Calculated properties

We ran PBEsol on a neutral Mg-on-Hg antisite in Mg2HgSeTe2 in I-4m2 (under +2.4% of biaxial strain in the (001) plane (on the ordered crystal's own axes), 30-atom cell, from the pure elements) and found that its defect formation energy is -1.39 eV.
When orthorhombic PtNiGeSi (010) in Pmc21, no. 26 (5.9 Å thick film) is calculated with PBE (remark: doubtful: it includes the strain energy of another functional's geometry), the surface energy is 1.73 J/m².
When 2H graphite (carbon) is calculated with rev-vdW-DF2, the volume is 8.7 Å³ per atom. Experiment gives it a volume of 8.82 Å³/atom (diffraction).
We ran PBEsol on the Ga_P^{×} defect (site 4 of 5) in monoclinic GaAl4P5 in Cm, no. 8 (30-atom supercell) and found that its mean outward shift of the defect site's first shell of neighbours is 0.092 Å and its largest shift of a host atom is 0.173 Å.
We ran PBE on CuPt-ordered Ga2AsSb (11-20) (8.3 Å thick film) and found that its ionization potential is 4.60 eV.
When the (010) surface of FeB-type YNi in Pnma (10.3 Å film) is calculated with PBEsol, the density of states within about 0.2 eV of the Fermi level is 0.722 states/eV per atom.
When monoclinic Si6Ge3CSn2 in Cm, no. 8 is calculated with PET-OMat-S (machine-learned potential), the bulk modulus is 72 GPa.
We ran PBE on the (110) surface of MnPtSb in F-43m (4.4 Å film) and found that its net moment is 1.38 μB per atom.
When monoclinic In4GaSb3As2 in Cm, no. 8 is calculated with rSCAN (remark: doubtful: it includes the strain energy of another functional's geometry), the energy of formation is -0.28 eV per atom.
We ran r²SCAN on tetragonal InGaTe2 in I4/mcm, no. 140 and found that its volume is 30.9 Å³ per atom.
We ran PBEsol on 4H-metallic silver (0001) in P63/mmc, no. 194 (7.0 Å thick film) and found that its surface energy is 1.04 J/m². In the lab, Ag (Fm-3m) shows a mean surface energy of 1.14 J/m² (crystal-vapor).
We ran PET-OMat-S (machine-learned potential) on the Sc_Hf defect in tetragonal hafnium germanate in I41/a, no. 88 (substitution level 1/4) and found that its substitution energy is 2.76 eV.
When the (110) surface of Rb2SiF6 in Fm-3m (9.1 Å film) is calculated with PBE, the ionization potential is 7.99 eV.
We ran r2SCAN+rVV10 on the V_Nb^{×} defect in sulvanite copper niobium sulfide (32-atom supercell) and found that its calculated widest gap near the Fermi level is 1.162 eV and its calculated gap between filled and empty levels is 0.000 eV.
We ran PBE on the (11-20) surface of SrCuP in P63/mmc (6.2 Å film) and found that its surface energy is 0.93 J/m².
When cubic K3RbNa4Te4 in P-43m, no. 215 is calculated with PBEsol, the elastic Debye temperature is 136.3 K.
We ran PBE on the (001) surface of WCoB in Pnma (6.6 Å film) (remark: doubtful: it includes the strain energy of another functional's geometry) and found that its surface energy is 4.01 J/m².
When the (110) surface of L10 FeNi in P4/mmm (5.2 Å film) is calculated with AM05, the work function is 4.40 eV.
We ran PBE on the Bi_Mo defect in 2H-molybdenum(IV) telluride in P63/mmc, no. 194 (doped at 1 in 8, biaxially strained by -2% in the (0001) plane) (remark: doubtful: it includes the strain energy of another functional's geometry) and found that its substitution energy is 3.47 eV.
We ran MACE-MPA-0 (machine-learned potential) on B2 CoAl in Pm-3m and found that its volume is 11.6 Å³ per atom.
We ran WC on a 2D sheet of rhombohedral VFeBr6 in R3, no. 146 (1-layer slab) (remark: not the ground state) and found that its net moment is 0.79 μB per atom.
We ran HSE06@PBE on a 2D sheet of rhombohedral CdP2SnS6 in R-3, no. 148 (2-layer-thick film) and found that its ionization potential is 5.98 eV.
We ran PBEsol on the (100) surface of Pb2CdAs2 in Cmc21 (9.0 Å film) and found that its electron affinity is 3.89 eV.
When the Cd_Li defect in rhombohedral dilithium oxide in R-3m, no. 166 (doped at 1 in 16, biaxially strained by +1.6% in the (111) plane) is calculated with PBE (remark: doubtful: the moment doesn't fit the electron count, so bands are partly filled on this k-mesh), the net spin moment of the cell is 0.531 μB and the largest spin moment on one atom is 0.076 μB.